First-principles data

As measured, SrRh2Ge2 (I4/mmm) has a = 4.193, c = 10.724 Å (ThCr2Si2 type, X-ray powder diffraction). SrRh2Ge2 (space group I4/mmm) was studied in DFT (r2SCAN), where its density ρ equals 7.624 g cm⁻³, its average nearest-neighbour interatomic distance equals 2.619 angstrom, its lattice constant a equals 4.194 angstrom, its c equals 10.87 angstrom and its ⟨dNN⟩ (Sr site, 16-fold coordination) equals 3.367 angstrom.
In experiments on V3Si (Pm-3n), the density is 5.74 g/cm³ (cubic) and a = 4.712 Å. cubic V₃Si was studied in DFT-PBEsol, where its density ρ equals 5.971 g cm⁻³, its average nearest-neighbour interatomic distance equals 2.394 angstrom, its lattice constant a equals 4.651 angstrom and its ⟨dNN⟩ (V site, 14-fold coordination) equals 2.703 angstrom.
Within DFT-PBEsol, RuIrPtCu (space group P3m1) is found to have a density ρ of 16.77 g cm⁻³, an average nearest-neighbour interatomic distance of 2.618 angstrom, a lattice constant a of 2.696 angstrom, a c of 8.684 angstrom and a ⟨dNN⟩ (Pt site, 12-fold coordination) of 2.714 angstrom.
HfZr₃C₄ (space group Pm-3m) was studied in DFT-PBEsol, where its density ρ equals 8.237 g cm⁻³, its average nearest-neighbour interatomic distance equals 2.327 angstrom, its lattice constant a equals 4.654 angstrom, its average nearest-neighbor distance around Zr (CN = 6) equals 2.327 angstrom and its average nearest-neighbor distance around Hf (CN = 6) equals 2.327 angstrom.
MgAg₂In (space group Fm-3m) was studied in DFT-PBEsol, where its density ρ equals 8.052 g cm⁻³, its average nearest-neighbour interatomic distance equals 2.875 angstrom, its lattice constant a equals 6.640 angstrom and its ⟨dNN⟩ (In site, 8-fold coordination) equals 2.875 angstrom.
In the lab, unstrained CdTe (F-43m) shows a density of 5.86 g/cm³ (300 K). Within DFT-PBEsol, sphalerite-type CdTe (under biaxial strain of +3% in the (001) plane) is found to have a density ρ of 5.789 g cm⁻³, an average nearest-neighbour interatomic distance of 2.820 angstrom, a shortest Cd nearest-neighbour distance of 2.820 angstrom, a d_max from Cd to its first coordination shell of 2.820 angstrom and an out-of-plane strain normal to (001) of -4.155 %.
Experimentally, HfRu (Pm-3m) has a = 3.233 Å (diffraction). Within DFT-PBEsol, B2 HfRu is found to have a density ρ of 14.11 g cm⁻³, an average nearest-neighbour interatomic distance of 2.775 angstrom, a lattice constant a of 3.204 angstrom and a ⟨dNN⟩ (Hf site, 8-fold coordination) of 2.775 angstrom.
In experiments on KMgF3 (Pm-3m), the density is 3.188 g/cm³ (cubic perovskite, 293 K, X-ray density) and a = 4.01 Å (perovskite, cubic or pseudocubic cell). perovskite KMgF₃ was studied in DFT-PBEsol, where its density ρ equals 3.152 g cm⁻³, its average nearest-neighbour interatomic distance equals 2.159 angstrom, its lattice constant a equals 3.988 angstrom and its ⟨dNN⟩ (Mg site, 6-fold coordination) equals 1.994 angstrom.
Measurements on unstrained Nb (bcc, Im-3m) find a density of 8.58 g/cm³. body-centered cubic Nb (uniaxially strained by -3% along [110]) was studied in DFT (r2SCAN), where its density ρ equals 8.585 g cm⁻³, its average nearest-neighbour interatomic distance equals 2.808 angstrom, its shortest Nb nearest-neighbour distance equals 2.808 angstrom, its d_max from Nb to its first coordination shell equals 2.910 angstrom and its mean transverse strain ε_trans equals 1.469 %.
Within DFT-PBEsol, AlInP₂ (space group P-4m2) is found to have a density ρ of 3.726 g cm⁻³, an average nearest-neighbour interatomic distance of 2.419 angstrom, an average nearest-neighbor distance around In (CN = 4) of 2.525 angstrom and an average nearest-neighbor distance around Al (CN = 4) of 2.383 angstrom.
Within DFT-PBEsol, Mg₃CdO₄ (space group Pm-3m) is found to have a density ρ of 4.875 g cm⁻³, an average nearest-neighbour interatomic distance of 2.198 angstrom, a lattice constant a of 4.396 angstrom, an average nearest-neighbor distance around Cd (CN = 6) of 2.198 angstrom and an average nearest-neighbor distance around Mg (CN = 6) of 2.198 angstrom.
MgBeSe2 (space group P3m1) was studied in DFT-PBEsol, where its density ρ equals 3.723 g cm⁻³, its average nearest-neighbour interatomic distance equals 2.312 angstrom, its lattice constant a equals 3.879 angstrom, its c equals 6.546 angstrom and its ⟨dNN⟩ (Be site, 4-fold coordination) equals 2.308 angstrom.